With PBEsol, we obtain for Al₄PtSi (P4/mmm) a density of states within about 0.2 eV of the Fermi level of 0.271 states/eV per atom, a shear modulus (Hill average) of 47.59 GPa, a Young's modulus (Hill average) of 124.7 GPa, an elastic constant C11 of 161.6 GPa, an elastic constant C12 of 91.91 GPa and an elastic constant C13 of 84.23 GPa.
With DD-RSH-CAM, we obtain for orthorhombic silver aluminum oxide (+2.4% [001]/[010] shear strain) (remark: doubtful: differences from other cells or methods may come from unequal k-meshes, smearings or other settings) a calculated band gap of 3.97 eV. Experiment gives unstrained AgAlO2 (Pna21) a band gap of 2.83 eV.
With PET-OMat-S+D3(BJ) (machine-learned potential), we obtain for chalcostibite CuSbS2 (Pnma) (+1.2% biaxial strain in the (100) plane) an energy relative to the unstrained cell of 2.333 meV/atom and a mean in-plane stress, positive in tension of 1.512 GPa.
Calculations on Ga₃In₃N₈Y₂ (P3m1) with PBEsol (remark: doubtful) yield a mean electronic relative permittivity of 7.770, a mean lattice thermal conductivity at 300 K of 24.18 W/(m K), a lattice thermal conductivity across the c axis at 300 K of 31.55 W/(m K), a lattice thermal conductivity along the c axis at 300 K of 9.428 W/(m K), a mean lattice thermal conductivity at 300 K with a single isotope of each element of 24.62 W/(m K) and a long-wavelength refractive index (mean over directions) of 2.787.
Calculations on HfTi2N2 (Immm) (at 7.5 GPa) with PBEsol+DMFT yield a largest lasting moment of a d shell in the paramagnet of 0.072 μB, a largest instantaneous moment of a d shell of 1.503 μB and a mass enhancement of the quasiparticles of 1.134.
Calculations on FeSi-type rhenium monosilicide with vdW-DF3-opt2 yield a volume of 13.7 Å³ per atom. Experiment gives it a volume of 13.61 Å³/atom (diffraction).
With rigid-ion Morse (force field), we obtain for GeO₄Ti (I4̄m2) a volume of 10.8 Å³ per atom.
Calculations on AsCuPt₂ (Fm3̄m) with HSE06 yield an energy of formation of -0.17 eV per atom.